Simulation summary

Sr3Ga4O9 (P-1) was studied in r²SCAN, where its bulk modulus B equals 82 GPa.
Within perturbation theory (r2SCAN), BaIn4Se7 (Pmn2_1) is found to have a high-frequency dielectric constant ε_∞ used in the AMSET calculation of 6.6.
β-Al2TiO5 (Cmcm) was studied in r2SCAN+U, where its formation enthalpy equals -3.34 eV/atom. When Al2TiO5 (Cmcm) is measured, the formation enthalpy is -2625.5 kJ/mol, or -3.4014 eV/atom (298 K).
spinel MgRh2O4 was studied in r2SCAN+U, where its bulk modulus B equals 188 GPa.
sodium sulphate (Pnma) was studied in r2SCAN+rVV10, where its volume equals 12.1 Å^3/atom. In the lab, Na2SO4 (Cmcm) shows a volume of 12.57 Å³/atom (diffraction).
Within r²SCAN, BaRh2Ga3 (010) (Cmcm) is found to have an E_vac − E_F of 3.06 eV.
CuZn2InSe4 (I-42m) was studied in DD-RSH-CAM with spin-orbit coupling, where its calculated band-gap energy equals 1.89 eV.
Within an optimally tuned hybrid with spin-orbit coupling, Ca2Zr3O8 (C2/m) is found to have a calculated band-gap energy of 6.30 eV.